Crystal  Symmetry  Case  Method  Remark  Result  lab value
Ge3 Ni2 Pt2 Si1  Pm  -  PET-OMat-S (machine-learned potential)  -  Voigt–Reuss–Hill shear modulus 52.54 GPa; Young's modulus (Voigt–Reuss–Hill average) 140.2 GPa  -
O6 Pd1 Sr2 Te1  I4/m  -  DFT-PBEsol  -  density ρ 6.331 g cm⁻³; average nearest-neighbor distance ⟨d_NN⟩ 2.097 Å; lattice parameter a 5.391 Å; unit-cell edge length c 9.118 Å; ⟨d_NN⟩ (Pd site, 6-fold coordination) 2.216 Å  -
gold dioxide  Fmmm  -  LAK  -  average DOS within approximately ±0.2 eV of the Fermi level 0.759 states/eV per atom; mean Fermi speed 2.532 10⁵ m/s  -
titanium(IV) oxide  P63/mmc  -  DFT-PBEsol  -  density ρ 1.839 g cm⁻³; average nearest-neighbor distance ⟨d_NN⟩ 1.802 Å; lattice parameter a 5.890 Å; unit-cell edge length c 9.603 Å; ⟨d_NN⟩ (Ti site, 4-fold coordination) 1.802 Å  TiO2 (rutile, P42/mnm): density = 4.25 g/cm³ (from X-ray cell)
Al1 In1 O3  Pm-3m  on the lattice of YAlO3  DFT-PBE  -  ν_H 0.302; polycrystalline longitudinal sound velocity 6.845 km/s; aggregate shear-wave velocity V_S 3.642 km/s; Debye temperature (elastic) 558.0 K  -
palladium  -  -  DFT (r2SCAN)  -  average DOS within approximately ±0.2 eV of the Fermi level 2.161 states/eV per atom; mean Fermi speed 2.929 10⁵ m/s; Voigt–Reuss–Hill shear modulus 41.38 GPa; Young's modulus (Voigt–Reuss–Hill average) 115.5 GPa; elastic stiffness coefficient c11 214.9 GPa; elastic stiffness coefficient c12 170.6 GPa  shear modulus = 50 GPa (fcc, 293 K), Young's modulus = 124 GPa (fcc), C11 = 234.1 GPa (fcc, 0 K), C12 = 176 GPa (single crystal, 300 K)
WC-type vanadium(III) nitride  P-6m2  -  LAK  -  average volume per atom 8.8 A^3/atom  VN (Fm-3m): volume = 8.82 Å³/atom (293 K, diffraction)
wurtzite beryllium telluride  -  -2.4% biaxial strain in the (0001) plane  GFN1-xTB (tight binding)  -  average volume per atom 20.6 A^3/atom  -
ordered W0.5Mo0.5Se2  -  sheet, +3% biaxial strain in its plane  DFT (r2SCAN)  without LO-TO splitting  highest phonon wavenumber at q = 0 (without LO–TO splitting) 330 cm^-1  -
Ba1 Ca1 O6 Zr2  Cmmm  -  DFT-PBE  -  density ρ 5.231 g cm⁻³; average nearest-neighbor distance ⟨d_NN⟩ 2.221 Å; lattice parameter a 8.224 Å; lattice parameter b 8.360 Å; unit-cell edge length c 4.209 Å; shortest interatomic distance involving Zr 2.087 Å  -
ordered Cd0.75Zn0.25O  C2/m  -  DFT-PBE  -  density ρ 7.637 g cm⁻³; average nearest-neighbor distance ⟨d_NN⟩ 2.270 Å; lattice parameter a 10.95 Å; lattice parameter b 3.288 Å; unit-cell edge length c 5.728 Å; ∠(a, c) of the conventional cell 100.1 °  -
Ge1 Ni1 Pd1  P4/nmm  -  DFT-PBE  doubtful  average DOS within approximately ±0.2 eV of the Fermi level 0.170 states/eV per atom  -
Al6P2As3Sb  Cm  -  GFN1-xTB (tight binding)  without LO-TO splitting  highest phonon wavenumber at q = 0 (without LO–TO splitting) 405 cm^-1  -
Mo1 S1 Se1  P63mc  -  GFN1-xTB (tight binding)  doubtful: it relaxed to a cell whose proportions differ from the given one's by over 8%  average volume per atom 18.9 A^3/atom  -
Al3 Sb1  I4/mmm  -  PBE+D3(BJ)  doubtful: differences from other cells or methods may come from unequal k-meshes, smearings or other settings  lowest q = 0 optical phonon frequency ν_opt (minus sign if imaginary) -31.58 cm^-1  -
Cu1 F1 I2 V1  C2/m  at 6 GPa  DFT-PBEsol  -  lattice parameter a 7.730 Å; lattice parameter b 7.170 Å; unit-cell edge length c 7.488 Å; density ρ 6.418 g cm⁻³; average nearest-neighbor distance ⟨d_NN⟩ 2.362 Å; minimum first-shell coordination distance d_min of V 1.932 Å  -
Co1 Ni1 Pt1 Ru1  Pmmm  -  DFT (r2SCAN)  -  magnetic moment per atom 1.36 μB per atom  -
rutile NiF2  P42/mnm  -  hybrid DFT (HSE06)  -  theoretical direct gap E_g,dir 5.971 eV; largest on-site spin moment 1.752 μ_B  band gap = 9.0 eV, ordered moment = 2 μB (rutile, for Ni)
thallium gallium ditelluride  -  sheet, +1.5% uniaxial strain in its plane, at right angles to a shortest lattice vector, other dimensions held  DFT-PBEsol  doubtful  VBM depth below vacuum 4.79 eV  -
O6 Pb1 Sn1 Ti2  P4/mmm  -  MACE-MPA-0+D3(BJ) (machine-learned potential)  -  formation energy per atom -2.46 eV/atom  -
TeSO6  R-3  at 4.5 GPa  DFT-PBEsol  -  theoretical direct gap E_g,dir 1.633 eV  -
In2 Ni1  P-3m1  -  MACE-MPA-0 (machine-learned potential)  -  elastic stiffness coefficient c11 49.70 GPa; elastic stiffness coefficient c12 45.78 GPa; elastic stiffness coefficient c13 38.50 GPa; elastic stiffness coefficient c33 110.7 GPa; elastic stiffness coefficient c44 3.77 GPa  -
Au2 Cd1 Ge1 Pt2  P-6m2  at 3 GPa  PET-OMat-S (machine-learned potential)  -  average volume per atom 17.1 A^3/atom  -
C1 Ge7  C2/m  +1.5% biaxial strain in the (001) plane  DFT (LDA)  -  average volume per atom 20.1 A^3/atom  -